DFT results

Calculations on HfTiNi4 (F-43m) with MS1 yield a DOS near E_F (about ±0.4 eV) of 0.956 states/eV per atom.
Calculations on Ba3Sr4O7 (Immm) (-3.6% uniaxial strain along [001], other dimensions held) with optB88-vdW yield a strain energy of 12.16 meV/atom and a stress along the uniaxial loading direction (positive for tension) of -5.737 GPa.
With MACE-MPA-0 (machine-learned potential), we obtain for Cd3Sn2Se2Te3 (R3m) (remark: without LO-TO splitting) a top zone-centre optical mode of 135 cm-1.
Calculations on Ga3AlP3N (R3m) with PET-OMat-S (machine-learned potential) yield an elastic stiffness coefficient c44 of 44.80 GPa, a ν_H of 0.262, an estimated Vickers hardness (empirical correlation) of 7.477 GPa, a longitudinal sound velocity v_l (polycrystalline) of 6.257 km s⁻¹, an isotropic aggregate V_S of 3.555 km s⁻¹ and a Debye temperature from elastic constants of 447.5 K.
With r2SCAN+D3(BJ)-ATM, we obtain for Mg2SnGeN4 (Pc) a m_e* of 0.22 m₀.
Calculations on OsGaTl (I4mm) with LDA yield a DOS near E_F (about ±0.2 eV) of 0.247 states/eV per atom and a ⟨v_F⟩ of 4.827 10⁵ m/s.
With PET-OMat-S (machine-learned potential), we obtain for wurtzite BP (uniaxial strain ε = -1.6% along [11-20]) a volume per atom of 11.6 Å^3/atom. In experiments on unstrained BP (F-43m), the volume is 11.77 Å³/atom (diffraction).
With GGA-PBEsol, we obtain for Mg2ZnS3 (P63/mcm) a lowest q = 0 optical phonon frequency ν_opt (minus sign if imaginary) of 84.79 cm-1, an isotropic average of the lattice thermal conductivity tensor at 300 K of 4.700 W/m-K, a 300 K lattice thermal conductivity (LTC) transverse to the c axis of 4.099 W/m-K, a c-axis κ_lat at 300 K of 5.902 W/m-K and a directionally averaged lattice thermal conductivity at 300 K without isotope scattering of 4.828 W/m-K.
Calculations on MgZrIrIn (F-43m) ((001)-plane biaxial strain: +1.5%) with PET-OMat-S (machine-learned potential) yield a lowest q = 0 optical phonon frequency ν_opt (minus sign if imaginary) of 122.1 cm-1.
With GGA-PBEsol, we obtain for PtSb2 (Fm-3m) (remark: doubtful) a ⟨v_F⟩ of 7.248 10⁵ m/s.
Calculations on Zr4CuAg (P4/mmm) with HSE yield a DOS near E_F (about ±0.2 eV) of 0.492 states/eV per atom.
With GGA-PBEsol, we obtain for AgAlO2 (P3m1) (remark: without LO-TO splitting) a top zone-centre optical mode of 660 cm-1. In the lab, AgAlO2 (3-layer polytype, R-3m) shows a highest zone-centre phonon of 711 cm⁻¹ (powder, Raman).
Calculations on Sc3VO4Br4 (Fmm2) (at 6 gigapascals) with CHGNet 0.3.0+D3(BJ) (machine-learned potential) (remark: without LO-TO splitting) yield a top zone-centre optical mode of 638 cm-1.
With vdW-DF3-opt1, we obtain for Zr3Te4 (R-3m) a ΔE_f of -0.73 eV atom⁻¹.
Calculations on ZnSiN2 (R3m) (at 9 gigapascals) with r²SCAN yield a lattice parameter a of 3.011 angstrom, a lattice parameter c of 15.34 angstrom, a volumetric mass density of 5.024 g cm⁻³, an average nearest-neighbor distance of 1.756 angstrom, a shortest center-to-vertex distance in the N coordination polyhedron of 1.631 angstrom and a maximum distance from N to its first-shell neighbors of 2.052 angstrom.
With HSE, we obtain for Ag2CuPSe4 (I-4) a m_e* of 0.14 m₀.
Calculations on SrLiAs (P63/mmc) with r2SCAN+rVV10 yield a ΔE_f of -1.22 eV atom⁻¹.
Calculations on Mg2LaCu2 (I4/mmm) with HSE03 yield a volume per atom of 21.6 Å^3/atom.
With HISS, we obtain for MgHf3P4 (Pm-3m) a lowest q = 0 optical phonon frequency ν_opt (minus sign if imaginary) of 77.61 cm-1.
With r²SCAN, we obtain for Mn2FeC6As6 (P-31m) a volumetric mass density of 3.612 g cm⁻³, an average nearest-neighbor distance of 1.858 angstrom, a lattice parameter a of 7.325 angstrom, a lattice parameter c of 6.800 angstrom and an average Fe-site bond length (6 nearest neighbors) of 1.846 angstrom.
Calculations on TiMoS3Se (P3m1) (uniaxial strain ε = +2.25% along [11-20]) with rVV10 yield a lowest q = 0 optical phonon frequency ν_opt (minus sign if imaginary) of 25.20 cm-1.
Calculations on MgCdZn4S6 (Pmm2) with PET-OMat-S+D3(BJ) (machine-learned potential) yield a G_H of 26.21 GPa, a polycrystalline Young's modulus (Hill) of 69.90 GPa, a ν_H of 0.333, a longitudinal sound velocity v_l (polycrystalline) of 5.165 km s⁻¹, an isotropic aggregate V_S of 2.583 km s⁻¹ and a Debye temperature from elastic constants of 313.7 K.
Calculations on Mn2N (P63/mmc) (at 4 gigapascals) with TM yield a DOS near E_F (about ±0.2 eV) of 0.881 states/eV per atom.
Calculations on CsCu3O2 (P-3m1) with PBEsol+D3(BJ) yield a volume per atom of 18.9 Å^3/atom. In experiments on CsCu3O2 (P-3m1), the volume is 21.65 Å³/atom (diffraction).